At the r2SCAN meta-GGA level, 6H-SiC (P6₃mc) (uniaxial strain ∥ [0001]: +3%, transverse dimensions constant) shows an orientationally averaged effective hole mass (harmonic average) of 0.661 m_0, a strain energy Es of 15.59 meV per atom and an applied uniaxial stress (σ > 0 for tension) of 16.10 GPa. Measurements on SiC (6H, P63mc) find a hole mass of 1 m_e (p-type, Hall measurements). At the GLLB-SC level, TiSi₂C₃ (I4̄m2) (+2% (001) biaxial strain) shows an orientationally averaged effective hole mass (harmonic average) of 0.757 m_0. According to r²SCAN+D3(BJ), HgCd₃S₄ (P4̄m2) has an orientationally averaged effective hole mass (harmonic average) of 0.291 m_0. According to BLYP, wurtzite AlN (P63mc) has an orientationally averaged effective hole mass (harmonic average) of 0.628 m_0. At the r2SCAN meta-GGA level, Cu₂O (Pn3̄m) shows an orientationally averaged effective hole mass (harmonic average) of 0.438 m_0. As measured, it has a hole mass of 0.58 m_e (cuprite). According to DFT (PBEsol), TiPbO₃ (P4mm) (4 GPa) has an orientationally averaged effective hole mass (harmonic average) of 0.433 m_0, a shear modulus (VRH average) of 70.85 GPa, a Young's modulus (Voigt–Reuss–Hill average) of 182.7 GPa, a C11 of 308.6 GPa and a C12 of 126.8 GPa. As measured, TiPbO3 (P4mm) at ambient pressure has a Young's modulus of 81 GPa (298 K). As measured, TiPbO3 (tetragonal, P4mm) at ambient pressure has a C11 of 237 GPa and a C12 of 90 GPa. According to GLLB-SC, B1 SrO (-1% (111) biaxial strain) (remark: doubtful) has an orientationally averaged effective hole mass (harmonic average) of 1.041 m_0. At the DFT (PBEsol) level, ZnMgTe₂ (P4̄m2) (+1% (001) biaxial strain, out-of-plane dimension fixed) shows an orientationally averaged effective hole mass (harmonic average) of 0.277 m_0, a strain energy Es of 1.592 meV per atom and an average in-plane stress (tensile positive) of 0.876 GPa. At the DFT (PBEsol) level, rock-salt BaS (Fm3̄m) shows an orientationally averaged effective hole mass (harmonic average) of 0.529 m_0, a shear modulus (VRH average) of 26.51 GPa, a Young's modulus (Voigt–Reuss–Hill average) of 66.83 GPa, a C11 of 105.9 GPa and a C12 of 16.88 GPa. According to TASK, zinc-blende AlAs (F-43m) (-3% uniaxial strain along [111]) has an orientationally averaged effective hole mass (harmonic average) of 0.306 m_0. At the DFT (PBE) level, bromellite (BeO) shows an orientationally averaged effective hole mass (harmonic average) of 0.904 m_0. According to DFT (PBE), MgO (Fm-3m) (at 3 GPa) has an orientationally averaged effective hole mass (harmonic average) of 0.856 m_0, a shear modulus (VRH average) of 127.6 GPa, a Young's modulus (Voigt–Reuss–Hill average) of 304.5 GPa, a C11 of 303.3 GPa and a C12 of 96.11 GPa. Experiment gives MgO (Fm-3m) at ambient pressure a shear modulus of 130 GPa, a Young's modulus of 303.4 GPa (ceramic), a C11 of 297.08 GPa (single crystal, 298 K) and a C12 of 95.4 GPa (single crystal, 298 K). At the DFT (PBEsol) level, elpasolite AgCs₂SbCl₆ (6 GPa) shows an orientationally averaged effective hole mass (harmonic average) of 0.288 m_0. According to PW91, GaSrGeH (P3m1) has an orientationally averaged effective hole mass (harmonic average) of 0.330 m_0. According to GLLB-SC, fluorite CdF2 (Fm-3m) has an orientationally averaged effective hole mass (harmonic average) of 0.994 m_0. According to SCAN, zinc-blende InP (uniaxial strain ∥ [001]: +3%, transverse dimensions constant) has an orientationally averaged effective hole mass (harmonic average) of 0.135 m_0, a strain energy Es of 6.219 meV per atom and an applied uniaxial stress (σ > 0 for tension) of 2.957 GPa. In experiments on unstrained InP (F-43m), the hole mass is 0.64 m_e (weighted average). According to DFT (PBEsol), loellingite FeAs₂ (remark: doubtful: the gap is so narrow that the bands may be inverted) has an orientationally averaged effective hole mass (harmonic average) of 0.614 m_0. At the DFT (PBEsol) level, KSnP (P63mc) shows an orientationally averaged effective hole mass (harmonic average) of 0.383 m_0, a shear modulus (VRH average) of 20.03 GPa, a Young's modulus (Voigt–Reuss–Hill average) of 49.55 GPa, a C11 of 67.97 GPa and a C12 of 20.34 GPa. At the WC level, griceite (LiF) (uniaxial strain ∥ [001]: +1.5%, transverse dimensions constant) (remark: doubtful) shows an orientationally averaged effective hole mass (harmonic average) of 2.280 m_0. At the DFT (PBE) level, CaF2 (Fm-3m) shows an orientationally averaged effective hole mass (harmonic average) of 2.039 m_0. At the DFT (PBE) level, BN (F4̄3m) (+0.5% (111) biaxial strain) shows an orientationally averaged effective hole mass (harmonic average) of 0.522 m_0, a strain energy Es of 0.938 meV per atom and an average in-plane stress (tensile positive) of 4.987 GPa. According to DFT-LDA, NaCl-type BaSe has an orientationally averaged effective hole mass (harmonic average) of 0.453 m_0. According to PBE+SOC, YGaN₂ (P4̄m2) has an orientationally averaged effective hole mass (harmonic average) of 1.391 m_0. According to DFT (PBE), GaBNP (P3m1) (+3.6% (0001) biaxial strain) (remark: doubtful: the gap is so narrow that the bands may be inverted) has an orientationally averaged effective hole mass (harmonic average) of 0.344 m_0. At the optB88-vdW level, AlGaP₂ (P4̄m2) (+3.6% (110) biaxial strain, out-of-plane dimension fixed) shows an orientationally averaged effective hole mass (harmonic average) of 0.221 m_0, a strain energy Es of 28.22 meV per atom and an average in-plane stress (tensile positive) of 5.402 GPa. According to DFT (PBEsol), clausthalite (PbSe) (+2.25% (001) biaxial strain, out-of-plane dimension fixed) has an orientationally averaged effective hole mass (harmonic average) of 0.115 m_0, a strain energy Es of 12.15 meV per atom and an average in-plane stress (tensile positive) of 2.891 GPa. Experiment gives unstrained PbSe (Fm-3m) a hole mass of 0.34 m_e (weighted average). At the DFT (PBEsol) level, GeC (R3̄m) ([11̄00] axis strained uniaxially by +1%) shows an orientationally averaged effective hole mass (harmonic average) of 0.302 m_0, a strain energy Es of 1.182 meV per atom and an applied uniaxial stress (σ > 0 for tension) of 3.559 GPa. According to DFT (PBEsol), CdZnTe2 (P-4m2) has an orientationally averaged effective hole mass (harmonic average) of 0.155 m_0, a shear modulus (VRH average) of 18.15 GPa, a Young's modulus (Voigt–Reuss–Hill average) of 48.05 GPa, a C11 of 73.58 GPa and a C12 of 24.05 GPa. At the LAK level, NaCl-type SrS ([001] axis strained uniaxially by +0.5%) shows an orientationally averaged effective hole mass (harmonic average) of 0.607 m_0, a strain energy Es of 0.174 meV per atom and an applied uniaxial stress (σ > 0 for tension) of 0.564 GPa. According to GLLB-SC, rutile SnO₂ (4 GPa) has an orientationally averaged effective hole mass (harmonic average) of 1.646 m_0. According to PBE+D3, beta-cristobalite SiO2 (I-42d) (at 8 GPa) (remark: doubtful) has an orientationally averaged effective hole mass (harmonic average) of 4.830 m_0. At the r2SCAN meta-GGA level, BaCO₃ (R3m) shows an orientationally averaged effective hole mass (harmonic average) of 2.627 m_0.